Calculated properties

r2SCAN+rVV10 run on Zr2MnLi2I12 (P312) finished: net magnetic moment = 0.0 μB/atom
DD-r2SCANH with spin-orbit coupling run on cadmium gallate spinel finished: excess of the least direct gap over the band gap by DD-r2SCANH = 0.08 eV
hybrid DFT (HSE06) run on Mg3GeS4 (R3m) finished: net magnetic moment = 0.0 μB/atom
r2SCAN+rVV10 run on marcasite sodium superoxide finished: volume = 13 Å³/atom; vs measured: volume = 13.53 Å³/atom (diffraction)